Calculated properties

crystal; symmetry; functional; shear modulus G [GPa]; elastic modulus (E) [GPa]; Poisson ratio (ν); theoretical density [g/cm^3]; hydrostatic bulk modulus [GPa]; universal anisotropy index (5G_V/GR + KV/KR − 6); measured
CaV2O6; C222; DFT-r2SCAN; 20.9; 55.3; 0.32; 3.22; 49.9; 0.98; CaV2O6 (C2/m): bulk modulus 49.1 GPa (powder, high-pressure synchrotron X-ray diffraction)